zircon lutetium orthovanadate, -1.2% uniaxial strain along [001] / DFT-PBEsol (remark: without LO-TO splitting) / highest zone-center phonon frequency: 911 cm⁻¹ [measured: unstrained LuVO4 (I41/amd): highest zone-centre phonon 900 cm⁻¹ (single crystal, polarized micro-Raman spectroscopy)]
Tl₂PbCl₆ (P3̄m1, No. 164) / DFT-HSE06 (remark: without LO-TO splitting) / highest zone-center phonon frequency: 280 cm⁻¹
ordered Cs₀.₅Rb₀.₅CdSb (P4mm, No. 99) / PET-MAD-S 1.6 (machine-learned potential) (remark: without LO-TO splitting) / highest zone-center phonon frequency: 136 cm⁻¹
TiRh₇ (Fm3̄m, No. 225), +2% biaxial strain in the (001) plane / DFT-HSE06 (remark: without LO-TO splitting) / highest zone-center phonon frequency: 252 cm⁻¹
Y2Pt2Ni (Immm) / PET-OMat-S (machine-learned potential) (remark: without LO-TO splitting) / highest zone-center phonon frequency: 231 cm⁻¹
spinel ZnGa2O4 (Fd-3m) / DFT-r2SCAN (remark: without LO-TO splitting) / highest zone-center phonon frequency: 709 cm⁻¹ [measured: highest zone-centre phonon 714 cm⁻¹ (Raman)]
Sb₄AlNAs₄ (I4̄, No. 82), -1% uniaxial strain along [110] / DFT-r2SCAN (remark: without LO-TO splitting) / highest zone-center phonon frequency: 392 cm⁻¹
ordered Zn₀.₂₅Mg₀.₇₅S₀.₇₅Se₀.₂₅ (R3m, No. 160), +1.5% biaxial strain in the (11-20) plane / DFT-r2SCAN (remark: without LO-TO splitting) / highest zone-center phonon frequency: 389 cm⁻¹
Ba₂SrGa₂O₆ (C2/m, No. 12) / SevenNet-0 (machine-learned potential) (remark: without LO-TO splitting) / highest zone-center phonon frequency: 692 cm⁻¹
Rb₂PdH₆ (Fm3̄m, No. 225) / DFT (LDA) (remark: without LO-TO splitting) / highest zone-center phonon frequency: 1961 cm⁻¹
CaSnS₂ (P4/mmm, No. 123) / optB88-vdW (remark: without LO-TO splitting) / highest zone-center phonon frequency: 214 cm⁻¹
ordered Sr₀.₅Ca₀.₅HfN₂ (P4mm, No. 99), +1.6% biaxial strain in the (001) plane, other dimensions held / DFT-r2SCAN (remark: without LO-TO splitting) / highest zone-center phonon frequency: 744 cm⁻¹